First-principles data

At the DFT-r2SCAN level, Pt5Rh [P4/mmm, tetragonal] shows a shear modulus G of 75 GPa and a Young's modulus of elasticity of 206 GPa.
According to BEEF-vdW, wurtzite-derived Mg2SbN3 [Cmc21, orthorhombic] (compare: mixture) has an E_f (BEEF-vdW) of -0.349 eV/atom, a BEEF-vdW ensemble spread in E_form of 0.196 eV/atom, a spread in the energy relative to the mixture of competing phases of 61 meV atom⁻¹ and an ensemble fraction with E < E(competing-phase mixture) of 11 %.
At the PBEsol+DMFT at 600 K with a fixed double counting, paramagnetic level, Ti3ZnN [Pm-3m] (double counting: fixed, bands: pbesol, kelvin: 600) shows a charge gap of the paramagnetic DMFT solution of 0.0 eV, an effective mass enhancement from dynamical mean-field theory of 1.26, a Sommerfeld constant per formula unit calculated within DMFT of 10.1 mJ/(mol K²), a DMFT local moment m_loc on long timescales of 0.18 μB and a DMFT local moment μ_loc (instantaneous) of 1.629 μB.
According to TASK, KCaCl3 [Pnma] has a computed band gap of 7.88 eV.
According to DFT-r2SCAN, BeZnTe2 [P-4m2, tetragonal] has a K_0 of 54 GPa.
At the DFT-r2SCAN level, tetragonal pentatantalum trisilicide shows a magnetic moment per atom of 0.00 μB per atom.
According to r2SCAN+rVV10, ternary skutterudite Ge3Ir2S3 has a V/N of 17.9 Å3/atom.
According to DFT-r2SCAN, V8N [P42/mnm, tetragonal] has a shear modulus G of 67 GPa and a Young's modulus of elasticity of 183 GPa.
According to DFT-r2SCAN, Mn4Sc3Ge4 [Immm, orthorhombic] has a D_calc of 5.71 g/cm3, an energy above the lowest-energy combination of other phases of 10 meV atom⁻¹, an atomization energy per atom of 4.27 eV/atom and a Fermi-level density of states of 0.71 per eV per atom.
At the DFT-r2SCAN level, the (112) Al2Au7Mg surface [I4/mmm, tetragonal] shows a surface formation energy of 0.91 J/m².
At the a learned potential, quasi-harmonic to first order, on a structure that the potential relaxed and DFT didn't level, Li2RhGa [F-43m] shows a coefficient of linear thermal expansion parallel to c at 300 K (machine learning force field) of 15.2 ppm/K.
According to DFT-r2SCAN, TaFeMn2O6 [Pc, monoclinic] has a V/N of 10.7 Å3/atom.
At the DFT-HSE06 level, Li2FeTiO4 [Cm] shows a V/N of 9.2 Å3/atom.
According to diffusion Monte Carlo on cohesion (with LDA's fixed nodes), Mg5SeS4 [C2/m, monoclinic] has a cohesive energy E_coh from diffusion quantum Monte Carlo of 3.87 eV/atom.
According to r2SCAN+U, gadolinium cuprate [I4/mmm, tetragonal] has a computed E_g (direct) of 1.39 eV.
According to DFT-HSE06, OsAsP [P2/m] has a computed band gap of 1.14 eV.
According to DFT-r2SCAN, Ni3CoSi4 [Pm, monoclinic] has a K_0 of 190 GPa.
According to r2SCAN+rVV10, SbAsF6OHCl3 [Pnma, orthorhombic] has a magnetic moment per atom of 0.00 μB per atom.
According to r2SCAN+rVV10, Zn2CdMg2Te5 [I-4m2, tetragonal] has a formation energy from the elements of -0.71 eV/atom.
According to DFT-r2SCAN, IrCa4O6 [R-3c, rhombohedral] (remark: the magnetic order is undecided) has a largest atomic magnetic moment of 0.46 μB, a μ_0M of 0.08 T, a Fermi-level spin polarization magnitude of 100 % and a magnetic energy difference ΔE = E_other − E_FM (lowest-energy other order) of 4 meV per magnetic atom. Experimentally, IrCa4O6 (R-3c) has an ordered moment of 0.42 μB (for Ir, 4 K, neutron powder diffraction).
According to AFQMC on cohesion (against r2SCAN), 2H delafossite silver aluminate has a cohesive energy correction ΔE_coh from AFQMC of -0.07 eV/atom.
According to DFT-r2SCAN, strontium nitride chloride [R-3m, rhombohedral] has a magnetic moment per atom of 0.00 μB per atom.
According to DFT-r2SCAN, the (100) surface of ZnRuO4 [Cmmm] has a work function Φ of 6.74 eV.
According to DFT-r2SCAN, Ag4Ba3As4 [Immm, orthorhombic] has a magnetic moment per atom of 0.00 μB per atom.